Simulation summary

[PET-OMat-S (machine-learned potential)] NiGeP3 (space group Cc), (010) surface plane, slab thickness = 21.1 Å: γ_surf = 0.7 J/m2
[hybrid DFT (HSE06)] FeCo2Ni (space group R3m), (11-20) surface plane, slab thickness = 6.2 Å (remark: doubtful: it includes the strain energy of another functional's geometry): γ_surf = 1.8 J/m2
[MACE-MPA-0 (machine-learned potential)] ScNi5Ga7 (space group C2), Sc_Ga (q = 0) defect (next to 5 Ga, 5 Ni and 2 Sc), 26-site supercell, all Δμ = 0 relative to the elemental phases: energy of formation = 0.1 eV
[HISS] PdCrO4 (space group I41md), (100) surface plane, slab thickness = 9.5 Å (remark: doubtful): electron affinity χ = 6.3 eV
[r2SCAN+D3(BJ)] AgC4N3 (space group Ima2), Cu_Ag defect, 1/4 substitution: substitution energy = -0.6 eV
[MEAM (force field)] Ni6Mn5Fe (space group C2/m): mean atomic volume = 12 Å^3/atom
[DFT (LDA)] antiperovskite Ni3ZnC, Al_Zn defect, 1/8 substitution (remark: doubtful: it includes the strain energy of another functional's geometry): substitution energy = -0.9 eV
[HSE06+D3(BJ)] BiSb7O4S8 (space group I4mm) (remark: doubtful: it includes the strain energy of another functional's geometry): excess enthalpy over a mechanical mixture of P4/nmm Bi2OS2 and P4/nmm Sb2OS2 = -14.33 meV atom⁻¹
[hybrid DFT (HSE06)] Cs2AlHF4 (space group P4/mmm): ΔE_f = -2.7 eV/atom
[hybrid DFT (HSE06)] Mo2Ir3Co3 (space group P-6m2), W_Mo defect (site 1 of 2), 1/6 substitution: DOS within ~0.4 eV of E_F = 0.382 states/eV per atom, spin polarisation of the electronic states near the Fermi level = -10.25 %, net spin magnetization integrated over the cell = 15.01 μB, maximum local spin moment = 2.014 μB
[HSE03] ordered ScAs0.25Sb0.75 (space group Cmmm), H_i (q = 0) defect, 32-atom simulation cell (remark: doubtful: the average over energy may be far from the value at the Fermi level itself, and can even change the other way): DOS within ~0.4 eV of E_F = 0.151 states/eV per atom
[DFT (LDA)] Cu9Sn2Sb (space group C2/m), Ag_Cu defect (site 1 of 4), 1/36 substitution (remark: doubtful: it includes the strain energy of another functional's geometry): substitution energy = 0.2 eV
[DFT (PBEsol)] Fe4Co3Mn (space group Pmmm): net magnetization = 2.1 μB/atom
[DFT (PBEsol)] Sr2IrCuO6 (space group I4/m) (remark: not the ground state): net magnetization = 0.3 μB/atom
[PET-OMAD-S (machine-learned potential)] Ba2Au3 (space group R-3m): elastic stiffness c44 = 19.42 GPa, Hill-averaged Poisson ratio = 0.315, polycrystalline longitudinal elastic wave velocity v_l = 2.397 km/s, transverse sound velocity v_t of the polycrystalline aggregate = 1.244 km/s, elastic Debye temperature θ_D = 132.4 K
[DFT (LDA)] IrB (space group Pnma), (100) surface plane, slab thickness = 11.5 Å: DOS within ~0.2 eV of E_F = 0.136 states/eV per atom
[DFT (r2SCAN)] DyAl2Si2 (space group P-3m1) (remark: not the ground state): ΔE_f = -0.4 eV/atom
[sX-LDA] Al2O3 (space group P63/mmc), (10-10) surface plane, slab thickness = 10.5 Å: electron affinity χ = 3.5 eV [experiment: Al2O3 (phase not stated): electron affinity 1.92 eV]
[BLYP] InGa2P3 (space group P3m1), Cd_Ga defect (site 3 of 4), 1/12 substitution (remark: doubtful: it includes the strain energy of another functional's geometry): substitution energy = 1.0 eV
[DFT (r2SCAN)] WCo3Al2 (space group P4/mmm), (110) surface plane, slab thickness = 7.7 Å: mean nearest-neighbour distance = 2.430 Å, geometric slab thickness excluding atomic radii = 6.177 Å, shortest interatomic distance = 2.391 Å
[HSE03] MgLaCu2, (10-10)-oriented slab, t ≈ 8 Å, outermost Cu atoms replaced with Au: calculated band-gap energy = 0.0 eV
[DFT (r2SCAN)] Ba2CdTe3 (space group Pnma), V_Te (q = 0) defect (site 3 of 3), 48-atom simulation cell: calculated largest energy gap near the Fermi level = 1.489 eV, calculated energy of the lowest unoccupied state relative to the highest occupied state = 1.489 eV
[vdW-DF2] PdNi2 (space group P-3m1): net magnetization = 0.5 μB/atom
[DFT (r2SCAN)] LaNbO4 (space group I41/a): mean atomic volume = 14 Å^3/atom [experiment: LaNbO4 (C2/c): volume 13.95 Å³/atom (diffraction)]